First-principles data

| crystal | space group | case | measured | method | computed band gap [eV] |
|---|---|---|---|---|---|
| MgTe (magnesium telluride) | F-43m | +6.75% shear deformation between [001] and [110] | unstrained MgTe (F-43m): band gap 3.6 eV | SCAN | 2.79 |
| CsMg4Sb3 | P4/mmm | external pressure of 2 GPa | - | GGA-PBEsol | 0.58 |
| Ni3In | Pm-3m | - | Ni3In (P63/mmc): band gap 0 eV (a metal, no gap) | HSE12 | 0.00 |
| Al3BN2P2 | Pm | - | - | HSE06 | 0.72 |
| Ba2NaIn | Fm-3m | - | - | GGA-PBEsol | 0.00 |
| Pb3ZnSn2S6 | C2/m | in the unit cell of Pb3CdSn2S6 | - | MS1 | 0.56 |
| Ga2BN2P | Imm2 | - | - | LDA | 1.28 |
| Ba3Y4O9 | R-3 | - | Ba3Y4O9 (R3): band gap 5.59 eV (powder, diffuse reflectance) | GW (G₀W₀@HSE06) | 5.22 |
| LaPtSn | P-6m2 | -1.2% (11-20) biaxial strain | - | WC | 0.00 |
| β-gallium oxide | - | +3% (010) biaxial strain | unstrained Ga2O3 (monoclinic, C2/m): band gap 4.9 eV | r²SCAN | 2.51 |
| TiNiSi | Pnma | in the unit cell of TiPtSi | - | LDA | 0.00 |
| Sr2Lu2Cu2Se3S3 | Cm | - | - | HLE17 | 2.19 |
| Hf2Ti2As | P-3m1 | - | - | PBEsol+DMFT | 0.00 |
| Bi2Sb4O8Se | P-1 | in the unit cell of Bi2Sb4O8S | - | HSE06 | 2.68 |
| HfSi5C4Ge2 | P3m1 | - | - | HSE12s | 0.00 |
| ScPtC2 | P4/nmm | in the unit cell of ScCoC2 | - | GGA-PBEsol | 0.00 |